Computed values

Crystal, Symmetry, Case, Theory, Effective mass of electrons [m_e], lab value
tetragonal strontium titanate, "I4/mcm, no. 140", +3% strain applied along the [001] axis, GGA-PBEsol, 0.65, "unstrained SrTiO3 (I4/mcm): electron mass 1.5 m_e (single crystal, quantum oscillations)"